Compound & Symmetry & Theory & Result & experimental value \\
\hline
AsCd$_2$P$_3$Sn$_2$ & C2 & PBEsol & calculated E$_g$^dir 0.150 eV & - \\
Ag$_2$CdSnTe$_4$ & I$\bar{4}$2m & SCAN+rVV10 & volume 32.9 Å^3/atom & - \\
Al$_2$MoNi & P4/mmm & HISS & density of states within about 0.2 eV of the Fermi energy 0.117 states/eV per atom; Poisson's ratio (Hill) 0.261; longitudinal sound velocity v$_l$ (polycrystalline) 7.109 km s⁻¹; shear sound speed (polycrystalline) 4.042 km s⁻¹; Debye temperature from elastic constants 564.6 K & - \\
HfSeSi & P4/nmm & PET-OMAD-S (machine-learned potential) & volume 17.6 Å^3/atom & volume = 18.27 Å³/atom (diffraction) \\